Simulation summary

When the Ti2GeO6 (110) surface [C2/c, monoclinic] (7.7-Å-thick slab) is calculated with MACE-MPA-0 (machine-learned potential), the surface energy σ is 0.26 J/m2.

We ran HSE06 on Pb3O4 [Pbam] and found that its cell volume per atom is 17.4 Å3/atom. In the lab, Pb3O4 (P42/mbc) shows a volume of 18.20 Å³/atom (293 K, diffraction).